DFT results

Q: What does SCAN give for tetragonal Ruddlesden-Popper Sr3Hf2O7 (I4/mmm) (at 6 GPa)?
A: The volume is 14.0 A^3/atom.

Task: estimate the PBE result for ZrSiCSn (P3m1).
Answer: volume 19.3 A^3/atom

Task: estimate the MACE-MPA-0 (machine-learned potential) result for AlScTa2O8 (I-4).
Answer: volume 10.5 A^3/atom

Task: estimate the PBE result for Ni3Pb2Se2 shandite (biaxial ε_∥ = +0.75%, (10-10) plane).
Answer: volume 20.0 A^3/atom
Experiment gives unstrained Ni3Pb2Se2 (R-3m) a volume of 18.59 Å³/atom (diffraction).

Q: What does Vashishta (force field) give for 19H-SiC (biaxial ε_∥ = -1.2%, (0001) plane)?
A: The volume is 10.1 A^3/atom.
Measurements on unstrained SiC (P3m1) find a volume of 10.34 Å³/atom (diffraction).

Task: estimate the MACE-MPA-0 (machine-learned potential) result for GeHfCSn (P3m1).
Answer: volume 19.7 A^3/atom

Task: estimate the optB86b-vdW result for TaGe (Fm-3m).
Answer: volume 18.1 A^3/atom

Task: estimate the PET-OMat-S+D3(BJ) (machine-learned potential) result for WMoSe3Te (P3m1) (-1.5% uniaxial strain parallel to [1-100]).
Answer: volume 20.7 A^3/atom

Task: estimate the EAM (force field) result for Ti2CoCu (P4/mmm) (biaxial ε_∥ = +1%, (100) plane).
Answer: volume 14.5 A^3/atom

Q: What does PET-OMat-S (machine-learned potential) give for hexagonal Ti3Sn?
A: The volume is 18.0 A^3/atom.

Q: What does PBEsol give for ferruccite (NaBF4) (biaxial ε_∥ = -0.5%, (100) plane)?
A: The volume is 11.9 A^3/atom.
As measured, unstrained NaBF4 (Cmcm) has a volume of 12.11 Å³/atom (diffraction).

Task: estimate the PBE result for ScInN2 (C2/m).
Answer: volume 12.3 A^3/atom

Task: estimate the LAK result for MgO (Fm-3m) (+3% biaxial strain in the (111) plane).
Answer: volume 9.7 A^3/atom
Experiment gives unstrained MgO (Fm-3m) a volume of 9.34 Å³/atom (diffraction).

Q: What does r²SCAN+rVV10 give for LiI (Fm-3m)?
A: The volume is 26.6 A^3/atom.
Experimentally, it has a volume of 27.00 Å³/atom (diffraction).

Q: What does rigid-ion Morse (force field) give for pyrophanite (MnTiO3) (R-3) (-3% biaxial strain in the (0001) plane)?
A: The volume is 10.8 A^3/atom.
Experimentally, unstrained MnTiO3 (R-3) has a volume of 10.89 Å³/atom (diffraction).

Q: What does PBE+D3(BJ) give for Ta3NbS8 (Pmm2) (biaxial ε_∥ = -1%, (010) plane)?
A: The volume is 18.0 A^3/atom.